First-principles data

FeCo2Pd [P4mm] by HLE17 → electronic DOS in a window of about ±0.2 eV centered on the Fermi energy 0.783 states/eV per atom, mean carrier speed at the Fermi energy 3.704 10⁵ m/s, spin polarization near the Fermi level -70.65 %, max. atomic spin moment m$_s$ 2.947 μ_B
SrO [P63/mmc] by r²SCAN → mass density 5.056 g/cm³, average nearest-neighbor distance 2.575 Å, unit-cell parameter a 3.555 Å, cell parameter along the c axis 6.219 Å, avg. distance from Sr to its 6 NNs 2.575 Å [observed: SrO (rock salt, Fm-3m): density = 5.009 g/cm³ (298 K, X-ray density)]
Sn2C [I-4m2] by vdW-DF-cx → electronic DOS in a window of about ±0.2 eV centered on the Fermi energy 0.383 states/eV per atom
intermetallic Mg$_3$La [P6$_3$/mmc] by r²SCAN → volume 27.6 Å^3/atom [observed: Mg3La (Fm-3m): volume = 26.29 Å³/atom (diffraction)]
L12 TiAl$_3$, +0.5% [110] uniaxial strain by LDA → minimum optical phonon frequency ω$_{min}$ at the Γ point (imaginary modes negative) 264.4 1/cm
ordered Fe$_2$As$_{0.5}$P$_{0.5}$ [Imma] by r²SCAN (remark: not the ground state) → net magnetic moment μ 1.13 μB/atom
BaSe$_2$S [P-42$_1$m], -3% [100] uniaxial strain, lateral dimensions fixed by HSE06 → minimum optical phonon frequency ω$_{min}$ at the Γ point (imaginary modes negative) 65.80 1/cm
Sn$_2$PbSi$_5$ (tin lead silicide) [P-42m], -2.25% [001] uniaxial strain by HSE06 → minimum optical phonon frequency ω$_{min}$ at the Γ point (imaginary modes negative) 60.14 1/cm
Pb4Be2S3Se3 [C2/m] by MACE-MPA-0 (machine-learned potential) → minimum optical phonon frequency ω$_{min}$ at the Γ point (imaginary modes negative) 13.94 1/cm
V2MoO8 [Cmm2], -1% biaxial strain in the (001) plane by PBEsol → volume 13.0 Å^3/atom [observed: unstrained V2MoO8 (Cmm2): volume = 13.18 Å³/atom (diffraction)]
AgSc$_2$AsSe$_2$ [I-4m2], +1% [100] uniaxial strain by r²SCAN → minimum optical phonon frequency ω$_{min}$ at the Γ point (imaginary modes negative) 29.16 1/cm, one-third of the trace of the high-frequency dielectric tensor 6.878, n$_∞$ (orientational average) 2.623
CsGeSb [P3m1] by r²SCAN → unit-cell parameter a 4.284 Å, cell parameter along the c axis 6.858 Å, mass density 4.987 g/cm³, average nearest-neighbor distance 3.054 Å
Hf$_3$SSe$_4$Te [P3m1], +1% [11-20] uniaxial strain, lateral dimensions fixed by r²SCAN+D3(BJ) → minimum optical phonon frequency ω$_{min}$ at the Γ point (imaginary modes negative) 16.87 1/cm
intermetallic MnRhPtGa [F-43m], lattice fixed to that of MnRhPtAl by HSE06 → minimum optical phonon frequency ω$_{min}$ at the Γ point (imaginary modes negative) 153.8 1/cm
monoclinic HfO$_2$ [P2$_1$/c], +3% [001] uniaxial strain by r²SCAN (remark: without LO-TO splitting) → highest optical phonon frequency at Γ 780 1/cm [observed: unstrained HfO2 (monoclinic, P21/c): highest zone-centre phonon = 774 cm⁻¹ (highest Raman-active mode, Raman spectroscopy)]
hexagonal MgB$_2$, -3% [11-20] uniaxial strain by r²SCAN → volume 9.3 Å^3/atom [observed: unstrained MgB2 (P6/mmm): volume = 9.68 Å³/atom (diffraction)]